Calculations on TiVO₄ [#65] (-1.2% (100) biaxial strain) with PET-OMat-S (machine-learned potential) yield a cell volume per atom of 10.3 A^3/atom.

With PBEsol, we obtain for ordered Hf₀.₅Ti₀.₅Mo [#10] (P = 6 GPa) a cell volume per atom of 16.1 A^3/atom.

With PBEsol, we obtain for SiO₂ [#20] (-4.5% (100) biaxial strain) a cell volume per atom of 13.8 A^3/atom. Measurements on unstrained SiO2 (C2221) find a volume of 15.08 Å³/atom (diffraction).

Calculations on Cu₂SnGeO₆ [#146] with PBEsol yield a cell volume per atom of 10.3 A^3/atom.